MN12-SX run on K2Po (Fm-3m) finished: computed largest energy gap near the Fermi level = 1.736 eV, computed gap between the highest occupied and lowest unoccupied levels = 1.736 eV
rev-vdW-DF2 run on AlCl3 (R-3) finished: volume = 22.3 Å^3/atom; vs experimental value: AlCl3 (C2/m): volume 22.09 Å³/atom (diffraction)
PET-OMat-S (machine-learned potential) run on In4AlP3As2 (Imm2), neutral Al on the As site (Al_As), 30-atom host supercell, chemical potentials taken from the elemental phases finished: ΔEf = 2.52 eV
r²SCAN run on Sn3Ge3Si2 (Pmm2), Tl-for-Sn substitution (Tl_Sn) (next to 4 Si), 1 out of 12 finished: energy of substitution = 0.87 eV